Calculated properties

1. pyrite cobalt disulphide: AM05 volume 13 Å³/atom [measured: volume = 14.16 Å³/atom (295 K, diffraction)]
2. cotunnite-type tin dichloride: r2SCAN+D3 volume 27 Å³/atom [measured: volume = 26.49 Å³/atom (diffraction)]
3. hexagonal lanthanum oxysulphide: BEEF-vdW volume 20 Å³/atom [measured: volume = 19.70 Å³/atom (diffraction)]
4. jeppeite (potassium hexatitanate): rev-vdW-DF2 volume 13 Å³/atom [measured: volume = 12.73 Å³/atom (diffraction)]
5. xenotime terbium(III) phosphate: r2SCAN, at 300 K with vibrations volume 12 Å³/atom [measured: volume = 12.19 Å³/atom (diffraction)]
6. P-phase sodium metaniobate: r2SCAN+D3 volume 12 Å³/atom [measured: volume = 11.92 Å³/atom (diffraction)]
7. BaYb2CuO5 in Pnma: HSE06 volume 13 Å³/atom [measured: volume = 13.28 Å³/atom (diffraction)]
8. sillenite Bi12TiO20: r2SCAN+D4 volume 16 Å³/atom [measured: volume = 16.09 Å³/atom (293 K, diffraction)]
9. Pb2Nb2O3(SeO3)4 in C2/c: rev-vdW-DF2 volume 16 Å³/atom [measured: volume = 15.45 Å³/atom (293 K, diffraction)]
10. FeSO4 in Pnma: optB88-vdW volume 12 Å³/atom [measured: volume = 11.81 Å³/atom (293 K, diffraction)]
11. V2C in Pbcn: HSE06+D3 volume 10 Å³/atom [measured: volume = 10.99 Å³/atom (diffraction)]
12. rock-salt TaC in Fm-3m: OFR2 volume 11 Å³/atom [measured: volume = 11.04 Å³/atom (diffraction)]
13. C15 ZrCr2 in Fd-3m: HSE06 volume 18 Å³/atom [measured: volume = 15.65 Å³/atom (diffraction)]
14. PrAs in Fm-3m: PBE0 volume 28 Å³/atom [measured: volume = 26.96 Å³/atom (diffraction)]
15. EuZn2P2 in P-3m1: r2SCAN0 volume 20 Å³/atom
16. Tl2BiP2S7 in C2/c: HSE06 volume 28 Å³/atom [measured: volume = 25.30 Å³/atom (175 K, diffraction)]